First-principles data

crystal & symmetry & system & lab value & method & result \\
\hline
Al2MgSe4 & R-3m & - & - & HSE06+D3 & calculated minimum vertical band gap 2.155 eV \\
zinc-blende CdTe & F-43m & -1.6% uniaxial strain along [110] & unstrained CdTe (F-43m): volume = 34.01 Å³/atom (diffraction) & hybrid DFT (HSE06) & cell volume per atom 35.1 A^3/atom \\
ordered In0.75Ga0.25Sb0.25As0.75 & R3m & - & - & MACE-MPA-0 (machine-learned potential) & elastic stiffness constant C44 18.30 GPa; polycrystalline Poisson's ratio ν (Hill average) 0.313; empirical Vickers hardness estimate 3.216 GPa; polycrystalline longitudinal elastic wave velocity vl 3.837 km s⁻¹; aggregate shear-wave velocity VS 2.003 km s⁻¹; ΘD (elastic) 215.3 K \\
Mo & Im-3m & - & - & PBEsol+DMFT & largest screened d-shell local moment in the paramagnetic phase 0.000 μ_B; largest instantaneous d-electron local moment 1.748 μ_B; m*/m_band 1.098 \\